DFT results

At the revPBE level, CeIr2 (Fd-3m) shows an E_form of -0.78 eV atom⁻¹.
In the lab, KNbO3 (orthorhombic perovskite, Amm2) shows a formation enthalpy of -1336 kJ/mol, or -2.769 eV/atom (powder, 298 K, oxide melt solution calorimetry with thermochemical cycle). At the r²SCAN level, KNbO3 (Pm-3m) shows an E_form of -2.77 eV atom⁻¹.
Experimentally, AgI (F-43m) has a formation enthalpy of -14.91 kcal/mol, or -0.3233 eV/atom (zinc blende (γ)). According to PBE+D3, gamma-silver(I) iodide has an E_form of -0.15 eV atom⁻¹.
In the lab, Cu3SbSe3 (Pnma) shows a formation enthalpy of -164 kJ/mol (powder, 298 K, EMF). According to HSE06, bytízite (Cu3SbSe3) has an E_form of -0.27 eV atom⁻¹.
Experimentally, YRh (Pm-3m) has a formation enthalpy of -152 kJ/mol (298 K, high temperature calorimetry). At the HSE06 level, B2 YRh shows an E_form of -1.01 eV atom⁻¹.
At the HSEsol level, MnNi (P4/mmm) shows an E_form of -0.44 eV atom⁻¹.
When ScNi (Pm-3m) is measured, the formation enthalpy is -89.3 kJ/mol (give or take 0.024, by direct synthesis calorimetry). According to BEEF-vdW, ScNi (Pm-3m) has an E_form of -0.53 eV atom⁻¹.
In the lab, WOF4 (C2/m) shows a formation enthalpy of -333.3 kcal/mol (298 K). At the PET-OMATPES (a learned potential that was trained on r2SCAN), at its own relaxed structure and not DFT's level, WOF4 (P-1) shows an E_form of -2.70 eV atom⁻¹.
At the PBE level, NaIn(TeO3)2 (Pbca) shows an E_form of -1.30 eV atom⁻¹.
According to optB88-vdW, tetragonal iron monotelluride has an E_form of -0.04 eV atom⁻¹.
In experiments on PdGa (P213), the formation enthalpy is -143 kJ/mol (give or take 0.024, by high-temperature direct synthesis calorimetry). At the BLYP level, PdGa (P213) shows an E_form of -0.52 eV atom⁻¹.
Measurements on RbC8 (Fddd) find a formation enthalpy of -11.6 kcal/mol, or -0.0559 eV/atom (298 K). According to optB86b-vdW, rubidium-intercalated graphite (RbC8) has an E_form of -0.05 eV atom⁻¹.